DFT results

Crystal	Symmetry	System	Functional	Remark	Result	measured
HfTaSi	Fmmm	-	HSE12	-	density of states within about 0.2 eV of the Fermi level 0.411 states/eV per atom	-
In6As5N	P31m	+1% biaxial strain in the (10-10) plane	r2SCAN+D4	-	energy relative to the unstrained cell 1.853 meV/atom; mean in-plane stress, positive in tension 1.202 GPa	-
Hg₃Be₃Se₄Te₂	P3m1	-	r²SCAN	-	density 6.689 g/cm³; mean distance to the nearest neighbour 2.406 Å; lattice constant a 4.083 Å; lattice constant c 20.63 Å; mean distance from the Hg site to its 4 nearest neighbours 2.681 Å	-
ordered GaP₀.₆Sb₀.₄	R3m	+0.8% uniaxial strain along [11-20]	r²SCAN	-	lowest optical phonon at the zone centre (negative if imaginary) 39.01 cm⁻¹	-
alpha-quartz silica	P3₂21	+1% biaxial strain in the (0001) plane	r²SCAN	-	theoretical band gap 6.5 eV	unstrained SiO2 (quartz, P3121): band gap 9.0 eV (approximate)
YRu₂GaSi	I4mm	-	r²SCAN	-	density of states within about 0.2 eV of the Fermi level 0.371 states/eV per atom; Drude plasma energy (mean over directions) 2.303 eV; Drude plasma energy (in the basal plane) 2.690 eV; Drude plasma energy (along c) 1.201 eV; resistivity times mean free path, ρλ (mean over directions) 36.57 10⁻¹⁶ Ω m²; resistivity times mean free path, ρλ (in the basal plane) 27.35 10⁻¹⁶ Ω m²	-
tetragonal germanium dioxide	-	+2% uniaxial strain along [001]	GW (G0W0@HSE06)	-	theoretical smallest direct gap 4.486 eV	unstrained GeO2 (rutile, P42/mnm): band gap 4.6 eV (single crystal, spectroscopic ellipsometry)
Mg₃AgZn₂	P4/mmm	-	PET-MAD-S 1.6 (machine-learned potential)	-	lowest optical phonon at the zone centre (negative if imaginary) 89.15 cm⁻¹	-
SrLaAgAl	F4̄3m	-	AM05	-	density of states within about 0.2 eV of the Fermi level 0.777 states/eV per atom; mean Fermi velocity 3.785 10⁵ m/s	-
ordered Ga₀.₂₅Al₀.₇₅N	P3m1	at 20 GPa	HSE06+BSE	-	refractive index at 589 nm with excitons 2.200	-
Sr3Lu4O9	R32	-	GGA-PBEsol	-	volume 15 Å³/atom	-
Ba₄CoCuAg₂N₂	I4/mmm	-	HSE06	-	theoretical band gap 0.0 eV	-
ZrPbO4	I41/a	-	HISS	-	theoretical band gap 3.7 eV	-
Cs3K2AgSb2	R-3m	-4.5% biaxial strain in the (0001) plane	GGA-PBEsol	-	energy relative to the unstrained cell 22.71 meV/atom; mean in-plane stress, positive in tension -2.209 GPa	-
Ca₃Al₂As₄	C2/c	-2.4% biaxial strain in the (010) plane	GGA-PBEsol	-	volume 23 Å³/atom	-
BaMgW₂O₈	I4̄m2	-	GGA-PBEsol	without LO-TO splitting	top optical phonon 988 cm-1	-
Ti₃ZnGa₃Ge₂	P6̄2m	on the lattice of Sc3ZnGa3Ge2	r²SCAN	-	density of states within about 0.2 eV of the Fermi level 0.735 states/eV per atom	-
Lu₂AsBi	R3̄m	+2.4% biaxial strain in the (0001) plane, other dimensions held	WC	-	density of states within about 0.2 eV of the Fermi level 0.167 states/eV per atom; mean Fermi velocity 6.635 10⁵ m/s	-
HfAuMg₂	F4̄3m	-	r²SCAN	doubtful	mean Fermi velocity 5.189 10⁵ m/s	-
Rh4GaAlSn2	Pmmm	-	MACE-MPA-0 (machine-learned potential)	-	volume 15 Å³/atom	-
SrCa₃Te₂S₂	Cmmm	-1.5% biaxial strain in the (001) plane	r²SCAN	-	energy relative to the unstrained cell 4.020 meV/atom; mean in-plane stress, positive in tension -1.504 GPa	-
Au₂Ag₅	C2/m	-	GGA-PBEsol	without LO-TO splitting	top optical phonon 162 cm-1	-
Pb₇Se₂Te₅	C2/m	-	GGA-PBEsol	doubtful	mean electron mass 0.12 m_e	-
AgRhSe₂	R3̄m	-	PET-OMAD-S (machine-learned potential)	without LO-TO splitting	top optical phonon 218 cm-1	-